DFT results

DD-RSH-CAM gives BeB2C2 (Cc, monoclinic) a calculated band gap Eg of 2.4 eV.

hybrid DFT (HSE06) gives NaRbO2 (P63/mmc, hexagonal) a calculated band gap Eg of 3.2 eV.

hybrid DFT (HSE06) gives Ba3PH3 (Pm-3m) a calculated band gap Eg of 1.6 eV.

hybrid DFT (HSE06) gives Li2CeSe3 (Cmmm) a calculated band gap Eg of 1.4 eV.

DFT-PBEsol predicts that HgBaTl2F6 (R3, rhombohedral) has a calculated band gap Eg of 2.7 eV.

hybrid DFT (HSE06) gives Hg3Bi2S2Cl8 (C2/m, monoclinic) a calculated band gap Eg of 4.0 eV. In experiments on it, the band gap is 3.26 eV (optical measurement).

r2SCAN+rVV10 predicts that In3Au3P4 (R3m, rhombohedral) has a calculated band gap Eg of 0.5 eV.

GW (G₀W₀@HSE06) predicts that Ca3AsCl3 (Pm-3m, cubic) has a calculated band gap Eg of 4.1 eV.

r2SCAN+rVV10 gives Cu3CsSe3 (Pm-3n, cubic) a calculated band gap Eg of 0.0 eV.

DFT (r2SCAN) predicts that NiSe (nickel selenide) (P63/mmc, hexagonal) has a calculated band gap Eg of 0.2 eV.

r2SCAN+rVV10 predicts that BeRbP (Pnma, orthorhombic) has a calculated band gap Eg of 2.3 eV.

hybrid DFT (HSE06) predicts that InNaS2 (R-3m, rhombohedral) has a calculated band gap Eg of 2.8 eV. Experiment gives it a band gap of 2.3 eV.